First-principles data

At the MACE-MPA-0 (machine-learned potential) level, Na2OsZnC6N6 (Fm-3m, No. 225) shows a frequency of the lowest Γ-point optical mode (negative values denote imaginary frequencies) of -70.37 cm⁻¹.
Experiment gives unstrained ZnS (4H, P63mc) a band gap of 3.85 eV. At the HSE06 level, 4H-ZnS (uniaxial [0001] strain of +1.6%, laterally clamped) shows a calculated band gap of 3.32 eV.
Experimentally, CdTe (zincblende, F-43m) has a formation enthalpy of -22.1 kcal/mol. At the HSE06 level, CdTe (R3m) (remark: doubtful: it includes the strain energy of another functional's geometry) shows a heat of formation of -0.60 eV/atom.
At the HSE06 level, Li6AsSb (P-6m2) shows a calculated smallest valence-to-conduction band gap at the same k-point of 2.198 eV.
At the PBEsol level, HfSi2GeO8 (Cmm2, No. 35) shows an aggregate shear-wave velocity V_S of 4.732 km s⁻¹ and a θ_D from the mean sound velocity of 742.4 K.
According to PBEsol, Ir5RhSi4 (C2/m, No. 12) has a cell volume per atom of 13.9 Å³/atom.
At the PBEsol level, ordered TiPtSn0.5Si0.5 (P-4m2, No. 115) (remark: doubtful) shows a static dielectric constant ε_0 of 24.7.
At the PBEsol level, CoPt8 (I4/mmm, No. 139) (P = 15 GPa) shows a frequency of the lowest Γ-point optical mode (negative values denote imaginary frequencies) of 104.1 cm⁻¹.
At the r2SCAN level, NbRuCu4 (F-43m, No. 216) shows a λ_e-ph of 0.233 and an electronic MFP λ_e (T = 300 K) of 6.995 nm.
At the PET-OMat-S (machine-learned potential) level, K2AcSbS4 (P2/m, No. 10) shows a cell volume per atom of 29.1 Å³/atom.
At the SG4 level, Y2InP (R-3m) (remark: doubtful: the average over energy may be far from the value at the Fermi level itself, and can even change the other way) shows a density of states within about 0.2 eV of the Fermi energy of 0.512 states/eV per atom.
At the LDA level, Ir2CuZn (P4mm, No. 99) (uniaxial [100] strain of +1.5%, laterally clamped) shows a density of states within about 0.2 eV of the Fermi energy of 0.785 states/eV per atom, a Fermi velocity averaged over the Fermi surface of 3.505 10⁵ m/s, a strain-induced change in total energy of 3.770 meV per atom and an applied uniaxial stress (σ > 0 for tension) of 6.051 GPa.
According to TASK, ordered Cd0.5Hg0.5S0.25Se0.25Te0.5 (Cmm2, No. 35) has a m_e* of 0.08 m_0.
According to GFN1-xTB (tight binding), SnPb4SeTe4 (C2/m) (+2% uniaxial strain along [001], other dimensions held) has a strain-induced change in total energy of 4.255 meV per atom and an applied uniaxial stress (σ > 0 for tension) of 2.399 GPa.
At the rSCAN level, Li2BaS2 (I4/mmm) shows a calculated band gap of 2.35 eV.
At the HLE17 level, K2ScSbTe3S (Pm, No. 6) (remark: doubtful) shows a m_e* of 3.21 m_0.
According to CHGNet 0.3.0 (machine-learned potential), HP-Bi2O3 (+1.6% biaxial strain parallel to (10-10)) has a strain-induced change in total energy of 0.563 meV per atom and a mean in-plane stress (negative in compression) of 0.431 GPa.
In the lab, unstrained InNbO4 (P2/c) shows a volume of 11.96 Å³/atom (diffraction). According to PET-OMat-S (machine-learned potential), InNbO4 (Pnc2, No. 30) (-1.2% biaxial strain parallel to (001)) has a cell volume per atom of 12.6 Å³/atom.
According to r2SCAN, Li2GaScO4 (I-4) (on the lattice of Li2GaAlO4) (remark: without LO-TO splitting) has a top zone-centre optical mode of 712 cm⁻¹.
According to PET-OMAD-S (machine-learned potential), BaSr2Sb2 (P-3m1) has a heat of formation of -1.04 eV/atom.
At the PBEsol level, AgCd2GaSe2S2 (Fmm2) (remark: doubtful) shows a static dielectric constant ε_0 of 11.2.
According to PBEsol, Au4Ni3 (I4/mmm, No. 139) has an elastic stiffness coefficient c13 of 181.3 GPa, an elastic stiffness coefficient c33 of 193.6 GPa, an elastic stiffness coefficient c44 of 72.31 GPa, a largest on-site spin moment of 0.476 μB, a polycrystalline Poisson's ratio ν (Hill average) of 0.406 and a longitudinal sound speed in the polycrystalline material of 3.853 km s⁻¹.
According to SevenNet-0 (machine-learned potential), LaReSi2 (Cmcm, No. 63) has an isotropic shear modulus μ (Hill approximation) of 27.94 GPa, a Hill Young's modulus E_H of 77.00 GPa, a polycrystalline Poisson's ratio ν (Hill average) of 0.378, a longitudinal sound speed in the polycrystalline material of 4.205 km s⁻¹, an aggregate shear-wave velocity V_S of 1.864 km s⁻¹ and a θ_D from the mean sound velocity of 231.9 K.
According to PBEsol, ordered Cd0.5Zn0.5S (I-42d, No. 122) has a heat of formation of -0.73 eV/atom.